DFT results

At the PET-OMAD-S (machine-learned potential) level, RhAl₃ (Cmcm) shows a volume per atom of 14.4 Å³/atom.
At the LDA level, TiZr₅N₆ (P4/mmm) shows a formation enthalpy of -2.15 eV atom⁻¹.
According to QSGW, SiC (P3m1) has a calculated direct band gap of 4.272 eV. Measurements on SiC (3C, F-43m) find a smallest direct gap of 5.8 eV (X5v-X1c critical point transition, assigned with band calculation, reflectivity).
According to BEEF-vdW, gamma-GaSe (+0.8% uniaxial strain along [11-20]) (remark: doubtful: the differences between the cells may be largely numerical noise or rounding) has a lowest optical-branch frequency at the BZ center (negative for an imaginary mode) of 49.93 cm⁻¹.
According to rVV10, ScBrI₂ (Cm) has a volume per atom of 41.2 Å³/atom.
According to LDA, Ni₄PdPt₃ (I4/mmm) has a calculated electronic band gap of 0.00 eV.
According to PBEsol+DMFT, TiC (P-6m2) has a max. long-lived d moment (PM state) of 0.000 μ_B, a largest instantaneous d-shell moment m_inst of 1.490 μ_B and a quasiparticle mass enhancement of 1.069.
At the LDA+U level, ZnO (P42/mmc) shows a calculated electronic band gap of 0.00 eV. Experimentally, ZnO (phase not stated) has a band gap of 3.37 eV (bulk literature value).
At the LDA level, GeSH₂ (Cm) shows a volume per atom of 16.7 Å³/atom.
At the PBE0-1/3 level, B1 MgSe shows a calculated direct band gap of 4.802 eV. Experiment gives MgSe (zinc blende, F-43m) a band gap of 4.05 eV (300 K).
According to HSE06, Rb₂CaMgF₆ (Fm3̄m) has a calculated electronic band gap of 9.09 eV.
At the HSE06 level, CsNaIn2O2 (Cm) shows an effective mass of electrons of 0.46 m₀.
At the r2SCAN0 level, LaHBrI (R3m) shows a calculated direct band gap of 5.522 eV.
At the PBEsol level, NbRu₃ (I4/mmm) shows a calculated electronic band gap of 0.00 eV. Measurements on NbRu3 (phase not stated) find a band gap of 0 eV (a metal, no gap).
According to r2SCAN, Cd₂SiS₄ (I4̄2m) (+2% uniaxial strain along [100]) has a volume per atom of 24.9 Å³/atom.
According to PET-MAD-S 1.6 (machine-learned potential), Li2AgSn (Fm-3m) has a volume per atom of 17.0 Å³/atom. When Li2AgSn (Fm-3m) is measured, the volume is 17.68 Å³/atom (diffraction).
According to r2SCAN, SrCu₂O₃ (Pmmn) (-1.5% uniaxial strain along [001], other dimensions held) (remark: doubtful: the result may have an error that comes from the set-up or the analysis) has a lowest optical-branch frequency at the BZ center (negative for an imaginary mode) of 126.8 cm⁻¹.
According to PBEsol, CdHg₃S₃Se (R3m) has a G_Hill of 15.59 GPa, an isotropic Young's modulus in the Voigt–Reuss–Hill (VRH) scheme of 42.92 GPa, a c11 of 84.39 GPa, a c12 of 47.23 GPa, a c13 of 41.94 GPa and a c33 of 90.21 GPa.
According to PET-OMAD-S (machine-learned potential), Hf₂RuAl₃ (R3̄m) has a c44 of 78.48 GPa, a Poisson's ratio (Voigt–Reuss–Hill average) of 0.283, an aggregate compressional wave velocity V_P of 4.966 km/s, a transverse sound velocity v_t of the polycrystalline aggregate of 2.730 km/s and an elastic-constant Debye temperature T_D of 356.7 K.
According to PBEsol, Hf₂TaMo₃ (Cmm2) has a density of states within about 0.2 eV of the Fermi energy of 1.060 states/eV per atom, a G_Hill of 62.50 GPa, an isotropic Young's modulus in the Voigt–Reuss–Hill (VRH) scheme of 168.2 GPa, a Drude ħω_p (rms average over x, y and z) of 6.186 eV, a ⟨ρλ⟩ (orientational average) of 6.838 10⁻¹⁶ Ω m² and a Poisson's ratio (Voigt–Reuss–Hill average) of 0.346.
According to rev-vdW-DF2, PtNiCuAl₃ (P4mm) has a density of states within about 0.2 eV of the Fermi energy of 0.303 states/eV per atom.
At the PBEsol level, La₈Se₁₁S (Pm) shows an effective mass of electrons of 0.42 m₀.
According to DD-RSH-CAM, C2H3AgClN (P21/m) (at 1.5 GPa) has a calculated electronic band gap of 5.88 eV.
At the PET-MAD-S 1.6 (machine-learned potential) level, BaPdAs₂ (Cmcm) (on the lattice of BaPdSb2) (remark: without LO-TO splitting) shows a highest Γ-point phonon frequency of 155 cm⁻¹.